ScTa₅ (Cmmm) (under 1 GPa pressure) was studied in optPBE-vdW, where its volume equals 18.9 Å³/atom.
LiAlO2 (I-42d) (I-4 order) was studied in hybrid DFT (HSE06), where its volume equals 10.1 Å³/atom. Experiment gives LiAlO2 (P41212) a volume of 10.52 Å³/atom (diffraction).